DFT results

Q: What does rigid-ion Morse (force field) give for MgZn3O4 [P3m1] (+0.5% biaxial strain in the (11-20) plane)?
A: The volume is 12 A^3/atom.

Task: estimate the PET-OMAD-S (machine-learned potential) result for cubic potassium niobium oxide.
Answer: volume 13 A^3/atom
In experiments on KNbO3 (P4mm), the volume is 12.98 Å³/atom (diffraction).

Task: estimate the DFT (PBEsol) result for rhombohedral AsGaInP [#160] (+0.75% uniaxial strain along [0001]).
Answer: volume 24 A^3/atom

Q: What does PW91 give for Sb [Pm-3m]?
A: The volume is 31 A^3/atom.
Measurements on it find a volume of 31.55 Å³/atom (diffraction).